Computed values

GGA-PBEsol run on Ge2HfTiO6 (space group Amm2), on the lattice of Sn2HfTiO6 (remark: without LO-TO splitting) finished: top zone-centre optical mode = 712 1/cm
GGA-PBEsol run on ruthenium monosilicide (space group Fm3̄m, cubic) finished: cell volume per atom = 14.3 Å³/atom
r2SCAN+rVV10 run on Ca₄SnBi (space group P4mm, tetragonal), on the lattice of Ca4AlBi finished: DOS within ~0.2 eV of EF = 0.692 states/eV per atom
GGA-PBE run on hcp elemental cadmium, +0.75% uniaxial strain along [11-20] finished: calculated Eg = 0.00 eV [expt.: unstrained Cd (P63/mmc): band gap = 0 eV (a metal, no gap)]
GGA-PBE run on Co₈Ge₅Si₃ (space group R3, rhombohedral), at 6 GPa finished: relative volume change = -3.045 %
GGA-PBE run on Heusler Ni₂MnSb finished: a = 6.065 angstrom, mass density = 8.755 g/cm^3, average distance from each atom to its closest neighbor = 2.626 angstrom [expt.: a = 5.985 Å (L2_1 (Heusler))]
GGA-PBE run on PbGa (space group R3̄m, rhombohedral) finished: DOS within ~0.2 eV of EF = 0.462 states/eV per atom, mean magnitude of the group velocity on the Fermi surface = 12.07 10⁵ m/s
GGA-PBE run on SnSSe, nanosheet finished: calculated smallest valence-to-conduction band gap at the same k-point = 0.895 eV
GGA-PBEsol run on Mg₃RuC₄ (space group Immm, orthorhombic) finished: cell volume per atom = 11.0 Å³/atom
PET-OMat-S (machine-learned potential) run on lead ferrotantalate (space group Pmm2, orthorhombic), +2% biaxial strain in the (010) plane (remark: not the ground state) finished: elastic strain energy = 6.596 meV/atom, average in-plane normal stress (+ tensile, − compressive) = 3.635 GPa
LDA+U run on PbBi₂TiO₆ (space group R3, rhombohedral), -1% biaxial strain in the (0001) plane finished: average electron effective mass = 0.83 m_0
rVV10 run on tin(II) sulfate (space group Pnma, orthorhombic), at 9 GPa finished: a = 8.156 angstrom, b-axis length = 5.235 angstrom, length of lattice vector c = 6.730 angstrom, mass density = 4.964 g/cm^3, average distance from each atom to its closest neighbor = 1.660 angstrom, shortest O nearest-neighbour distance = 1.477 angstrom [expt.: SnSO4 (Pnma): a = 8.799, b = 5.319, c = 7.115 Å (diffraction, on the paper's own axes); SnSO4 (orthorhombic, Pnma) at ambient pressure: density = 4.15 g/cm³ (298 K)]
GGA-PBE run on Ba₂ZrTiO₆ (space group Amm2, orthorhombic), +3% biaxial strain in the (001) plane, other dimensions held finished: directionally averaged hole effective mass (harmonic mean) = 1.345 m_0, elastic strain energy = 24.49 meV/atom, average in-plane normal stress (+ tensile, − compressive) = 8.265 GPa
GGA-PBE run on B2NP (space group R3m) finished: cell volume per atom = 8.9 Å³/atom
GGA-PBE run on Sr3ZrTi2O9 (space group P4/mmm), +3% biaxial strain in the (001) plane finished: average in-plane normal stress (+ tensile, − compressive) = 8.983 GPa
HSE06@PBE run on NaBrF2 (space group R-3m), on the lattice of NaIF2 finished: calculated smallest valence-to-conduction band gap at the same k-point = 4.757 eV
GGA-PBE run on HfZr₃Se₈ (space group P4̄3m, cubic) (remark: doubtful: it includes the strain energy of another functional's geometry) finished: formation energy from the elements = -1.08 eV/atom
r2SCAN meta-GGA run on CsLiTaNbO6 (space group R3m) finished: cell volume per atom = 13.6 Å³/atom
BLYP run on InCuH₂O₂ (space group P4̄m2, tetragonal), at 2 GPa finished: cell volume per atom = 11.5 Å³/atom
MACE-MPA-0 (machine-learned potential) run on LuScSi₂O₇ (space group C2, monoclinic), +3% biaxial strain in the (001) plane finished: cell volume per atom = 12.6 Å³/atom
GGA-PBEsol run on MgZnSe₂ (space group Pmn2₁, orthorhombic) finished: a = 4.080 angstrom, b-axis length = 7.147 angstrom, length of lattice vector c = 6.651 angstrom, mass density = 4.240 g/cm^3, average distance from each atom to its closest neighbor = 2.473 angstrom
MACE-MPA-0 (machine-learned potential) run on AgPd2AuSn2 (space group P3m1) finished: cell volume per atom = 18.6 Å³/atom
GW (G0W0 from LDA) run on hawleyite (cadmium monosulfide) finished: calculated Eg = 2.08 eV [expt.: band gap = 2.41 eV (cubic)]
GGA-PBEsol run on high-temperature clinoenstatite (MgSiO3) (space group C2/c), +1.5% biaxial strain in the (001) plane finished: average electron effective mass = 0.42 m_0
r2SCAN meta-GGA run on zinc manganese oxide (space group Fddd, orthorhombic) finished: total magnetic moment per atom = 0.00 μB per atom
GGA-PBEsol run on TaNb₂CN₂ (space group C2, monoclinic), +2.4% biaxial strain in the (100) plane (remark: doubtful: the k-mesh, or the interpolation on it, may be too coarse) finished: DOS within ~0.2 eV of EF = 0.433 states/eV per atom
GGA-PBE run on platinum monogermanide (space group F4̄3m, cubic) (remark: without LO-TO splitting) finished: top zone-centre optical mode = 221 1/cm
MACE-MPA-0 (machine-learned potential) run on ZnTiMoO6 (space group Cm) finished: arithmetic mean of the Voigt and Reuss shear moduli = 32.91 GPa, polycrystalline Young's modulus (Hill) = 87.63 GPa, polycrystalline Poisson's ratio ν (Hill average) = 0.331, longitudinal sound velocity vl (polycrystalline) = 5.353 km s⁻¹, shear sound speed (polycrystalline) = 2.689 km s⁻¹, Debye temperature from elastic constants = 388.2 K
GGA-PBEsol run on AlIn₅As₆ (space group Cm, monoclinic), -2% uniaxial strain along [010] finished: elastic strain energy = 2.695 meV/atom, axial stress under uniaxial loading (tensile positive) = -1.539 GPa
MS2 run on beta-trisilicon tetranitride (space group P6₃/m, hexagonal), started as P63/m finished: calculated smallest valence-to-conduction band gap at the same k-point = 4.916 eV [expt.: Si3N4 (γ, spinel, Fd-3m): band gap = 5.05 eV (direct)]
r2SCAN meta-GGA run on zinc-blende copper monochloride finished: average electron effective mass = 0.27 m_0 [expt.: electron mass = 0.43 m_e]
PBE+D3(BJ) run on Bi3SbTe6 (space group Pm), -1.5% biaxial strain in the (001) plane finished: cell volume per atom = 32.7 Å³/atom